| Formula | Space group | expt. | Theory | Volume [Å³ per atom] |
|---|---|---|---|---|
| Ti3C2Si | P63/mmc | volume = 11.96 Å³/atom (diffraction) | PET-MAD-S 1.6 (machine-learned potential) | 12.1 |
| LaGaSe2 | P21/m | - | LDA | 23.6 |